DFT results

r2SCAN gives monoclinic yttrium rhodium boride YRhB in C2/c a volume of 16.1 Å³ per atom.
r2SCAN+rVV10 predicts that CsRb2TlSe2 in Pmn21 has a net magnetic moment of 0.00 μB per atom.
In the lab, AgAlSe2 (I-42d) shows a band gap of 2.5 eV. HSE06 predicts that chalcopyrite AgAlSe<sub>2</sub> has a theoretical least direct gap of 2.31 eV.
r2SCAN+rVV10 gives tetragonal thallium strontium vanadium oxide Tl<sub>2</sub>SrV<sub>4</sub>O<sub>12</sub> in P4/mmm a theoretical band gap of 2.98 eV.